LiBGeS₄ [I4̄], I-4 order with 78% unlike pairs / PET-OMat-S+D3(BJ) (machine-learned potential) / volume 18.1 Å³ per atom
potassium hafnium telluride (KHfTe₂) [R3m] / TM / volume 29.9 Å³ per atom
SbN₉ [R3̄], at 1 GPa / PET-OMAD-S+D3(BJ) (machine-learned potential) / volume 12.6 Å³ per atom
C11H7N [P21], +0.75% biaxial strain in the (001) plane / rVV10 (remark: doubtful: the cell isn't fully relaxed) / volume 10.0 Å³ per atom; vs measured: unstrained C11H7N (P21): volume = 10.20 Å³/atom (100 K, diffraction)
cadmium vanadium oxide (CdV₂O₄) [Cmcm] / PBEsol (remark: not the ground state) / volume 9.9 Å³ per atom; vs measured: CdV2O4 (Fd-3m): volume = 11.74 Å³/atom (diffraction)
B20 CoGe [P213], -3.6% biaxial strain in the (001) plane / vdW-DF2 / volume 13.8 Å³ per atom
ordered Al₀.₆In₀.₄As₀.₄Sb₀.₆ [Cm] / r²SCAN / volume 28.9 Å³ per atom
In₅AlP₄As₂ [P3m1], +2% biaxial strain in the (11-20) plane / GFN1-xTB (tight binding) / volume 26.5 Å³ per atom
titanium vanadium chromium nitride (Ti₃VCrN₅) [R3m], +1% biaxial strain in the (0001) plane / PET-OMat-S (machine-learned potential) / volume 9.4 Å³ per atom
Hf2WCo3AlGe2 [Pm] / PBEsol / volume 14.2 Å³ per atom
Fr-Rb-Cu compound Fr₃RbCu₄ [Pmmm], +1% biaxial strain in the (001) plane / r2SCAN0 / volume 42.9 Å³ per atom
calcium magnesium titanium oxide (CaMgTi₄O₁₀) [Amm2], -0.5% uniaxial strain along [001] / r²SCAN / volume 13.9 Å³ per atom
Pb₅CdSe₃S₃ [P4/mmm] / HSE06 / volume 27.1 Å³ per atom
CaRhH6 [R-3m] / r²SCAN / volume 8.5 Å³ per atom
W-Ti-Al compound WTi₂Al₃ [Amm2], +1.2% uniaxial strain along [001] / r²SCAN / volume 15.7 Å³ per atom
ordered MgS₀.₅Se₀.₅ [P4/mmm] / r²SCAN / volume 19.0 Å³ per atom
La-Y-Mg-Al compound LaYMgAl [P4mm] / r2SCAN-L (remark: doubtful: the cell isn't fully relaxed) / volume 27.1 Å³ per atom
Lu-Zn-Sn compound LuZnSn [P6₃/mmc] / r²SCAN / volume 21.2 Å³ per atom
NiCo2Ge2 [P4/mbm] / PET-OMat-S (machine-learned potential) / volume 12.4 Å³ per atom
Hg3S2Se [P63mc], +3% biaxial strain in the (0001) plane / LDA / volume 26.6 Å³ per atom
nitrogen [R3̄c], at 0.5 GPa / optPBE-vdW (remark: doubtful: the pseudopotential, basis or grid may have caused an error) / volume 18.7 Å³ per atom
CrGeAl₂ [I4/mmm], at 10 GPa / PBEsol / volume 13.2 Å³ per atom
Zr-Bi-Sn compound Zr₃Bi₂Sn [Cmcm] / r²SCAN / volume 25.0 Å³ per atom
ZrMoSi [Pnma], +1% biaxial strain in the (100) plane / GAM / volume 16.5 Å³ per atom
lead cadmium sulfide (PbCd₃S₄) [Pm], +2.25% biaxial strain in the (001) plane / TM (remark: doubtful: it relaxed to a cell whose proportions differ from the given one's by over 8%) / volume 26.3 Å³ per atom
Pt-Zn compound PtZn₈ [I4/mmm] / PET-OMAD-S (machine-learned potential) / volume 13.9 Å³ per atom
C10HgMn2O10 [P-1], +1.5% biaxial strain in the (010) plane / r2SCAN+rVV10 / volume 15.0 Å³ per atom; vs measured: unstrained C10HgMn2O10 (P-1): volume = 16.19 Å³/atom (diffraction)
yttrium phosphide (Y₂P) [P4/nmm] / r²SCAN / volume 23.4 Å³ per atom
yttrium manganese boride (YMn₂B₂) [I4/mmm] / SCAN+rVV10 (remark: doubtful) / volume 12.6 Å³ per atom
gadolinium palladium silicide (GdPd₂Si₂) [I4/mmm] / r²SCAN / volume 17.2 Å³ per atom
indium monoxide [Immm] / HSE06 / volume 18.2 Å³ per atom
LiTaPtZn [F-43m] / LAK / volume 14.8 Å³ per atom